First-principles data

When the (110) facet of orthorhombic Bi₃InTe₆ (bismuth indium telluride) (space group No. 36) (9.6 Å slab) is calculated with r2SCAN meta-GGA, the ionization energy is 5.65 eV.
When a neutral Si monovacancy (next to 2 Ge and 2 Si) in monoclinic GeSi₂ (space group No. 10) (germanium-rich, 48 atoms/cell) is calculated with r2SCAN meta-GGA, the formation energy E_f is 3.48 eV.
When Pb replacing As in rhombohedral La₂AsTe (space group No. 166) (25% Pb substitution) is calculated with r2SCAN meta-GGA, the cell length a is 4.509 Å, the c-axis length is 22.44 Å, the avg. dopant–NN distance (6 neighbors) is 3.173 Å and the atomic volume change ΔΩ/Ω0 is 3.066 %.
We ran HSE06 hybrid DFT on As replacing O in cubic BaZrO₃ (space group No. 221) (on 1 of 24 sublattice sites) (remark: doubtful: the cell isn't fully relaxed) and found that its calculated maximum bandgap in the neighbourhood of the Fermi energy is 1.309 eV, its calculated energy of the lowest unoccupied state relative to the highest occupied state is 1.193 eV, its total spin magnetic moment of the cell is 1 μB and its maximum site-projected spin moment is 0.432 μB. In the lab, undoped BaZrO3 (Pm-3m) shows a band gap of 4.93 eV (powder, diffuse reflectance).